Computed values

Compound & Symmetry & System & Functional & Remark & Result & measured \\
\hline
monoclinic CrAgTe$_4$ & P2/m & - & DFT-r2SCAN & not the ground state & E$_f$ -0.19 eV/atom & - \\
orthorhombic Nb$_3$B$_4$ & Immm & -2.4% equibiaxial strain in (100) & DFT-HSE06 & - & theoretical band gap 0.00 eV & unstrained Nb3B4 (Immm): band gap 0 eV (metallic, no gap) \\
monoclinic K$_2$S$_2$O$_5$ & P2$_1$/m & -2.25% equibiaxial strain in (001) & PET-MAD-S 1.6+D3(BJ) (machine-learned potential) & - & frequency of the lowest Γ-point optical mode (negative values denote imaginary frequencies) 48.89 cm⁻¹ & - \\
orthorhombic SrMg$_2$O$_3$ & Immm & - & DFT (LDA) & - & atomic volume 11.8 Å^3/atom & - \\
monoclinic NbNi$_4$Ga & C2/m & +1% equibiaxial strain in (010) & r2SCAN-L & - & near-Fermi-level density of states (DOS, window half-width ≈ 0.2 eV) 0.727 states/eV per atom & - \\
1T-silicon ditelluride & - & +1% uniaxial strain parallel to [11-20] & HISS+SOC & - & average Fermi velocity 4.741 10⁵ m/s & - \\
BaLa & P-6m2 & - & BLYP & - & atomic volume 47.7 Å^3/atom & - \\
hexagonal Ni$_4$AlAs$_3$ & P-6m2 & - & SCAN+rVV10 & - & near-Fermi-level density of states (DOS, window half-width ≈ 0.2 eV) 0.537 states/eV per atom & - \\
tetragonal LaYPt$_2$B$_2$N$_2$ & P4mm & - & DFT-PBEsol & - & frequency of the lowest Γ-point optical mode (negative values denote imaginary frequencies) 51.92 cm⁻¹; ρ$_{ph}$(300 K) in the ab plane 33.09 μΩ cm; c-axis ρ$_e$-ph at 300 K 24.68 μΩ cm; total EPC strength λ 0.674; electron mean free path (EMFP) at 300 K 5.377 nm & - \\
tetragonal CsRb$_2$ReO$_4$ & I-4 & +2.4% equibiaxial strain in (001) & DFT-HSE06 & - & theoretical band gap 3.31 eV & - \\
orthorhombic Y$_2$Au$_2$Ga & Cmmm & - & DFT-PBEsol & - & atomic volume 21.6 Å^3/atom & - \\
10H-zinc(II) sulfide & - & (0001) plane strained biaxially by -2.4%, remaining dimensions unchanged & DFT-PBEsol & - & strain energy 13.78 meV/atom; mean biaxial stress (tension positive) -5.033 GPa & - \\
trigonal Ir$_2$Ga$_3$ & P-3m1 & - & BEEF-vdW & - & bulk modulus K 154 GPa & - \\
monoclinic Ga$_3$AlSb$_3$As & Pm & - & MACE-MPA-0 (machine-learned potential) & - & atomic volume 28.3 Å^3/atom & - \\
orthorhombic WRu$_2$Ir & Cmcm & - & HSEsol & - & atomic volume 13.7 Å^3/atom & - \\
trigonal HfPbSe$_3$Te & P3m1 & +2.4% equibiaxial strain in (0001) & SCAN+rVV10 & - & near-Fermi-level density of states (DOS, window half-width ≈ 0.2 eV) 0.201 states/eV per atom & - \\
cubic mercury(II) telluride (HgTe) & F-43m & pressurized to 8 GPa & DFT-PBEsol & - & theoretical band gap 0.00 eV & HgTe (F-43m) at ambient pressure: band gap 0 eV (a semimetal, at an unstated temperature) \\
3R-niobium(IV) selenide & R3m & +0.5% equibiaxial strain in (0001) & DFT (LDA) & - & atomic volume 20.8 Å^3/atom & unstrained NbSe2 (R3m): volume 21.62 Å³/atom (diffraction) \\
MgSeO4 & I-4 & +1.5% biaxial strain in the (001) plane, other dimensions held & DFT-r2SCAN & - & theoretical E$_g$^dir 4.986 eV & - \\
orthorhombic Ru$_2$C & Pnnm & at the lattice parameters of Co$_2$C & DFT-r2SCAN & - & theoretical band gap 0.00 eV & - \\
rhombohedral YLiO$_2$ & R-3m & - & DFT-PBEsol & - & E$_f$ -2.92 eV/atom & - \\
Pt8NiPd & P4/m & - & DFT-HSE06 & - & net magnetic moment μ 0.55 Bohr magnetons per atom & - \\
orthorhombic Li$_2$SrGeSe$_2$S$_2$ & Fmm2 & - & PET-OMAD-S (machine-learned potential) & - & bulk modulus K 37 GPa & - \\
Ge3Si2C & P3m1 & +1% biaxial strain in the (10-10) plane & SevenNet-0 (machine-learned potential) & - & frequency of the lowest Γ-point optical mode (negative values denote imaginary frequencies) 70.16 cm⁻¹ & - \\